r2SCAN run on Ag2SiTe3 in Cc finished: formation energy from the elements = -0.10 eV per atom
r2SCAN+U run on rhombohedral BiGaO3 in R3c finished: bulk elastic modulus = 116 GPa
HSE06 run on monoclinic YBiMgGeO6 in P21 finished: formation energy from the elements = -2.29 eV per atom
r2SCAN run on orthorhombic ScAlO3 in Pbcn finished: volume = 12.1 Å^3/atom [observed: ScAlO3 (Pnma): volume = 9.30 Å³/atom (293 K, diffraction)]
r2SCAN run on trigonal Si(SeO3)2 in P-3 finished: elastic shear modulus = 22 GPa, tensile modulus = 52 GPa
r2SCAN run on orthorhombic Cs3Fe4Co2As6 in Immm finished: calculated bandgap = 0.00 eV
HSE06 run on tetragonal Rb2Si2O5 in P42/nmc finished: calculated bandgap = 6.23 eV
r2SCAN run on elpasolite-type K2LiFeF6, (111) surface finished: E_surf = 0.46 J/m^2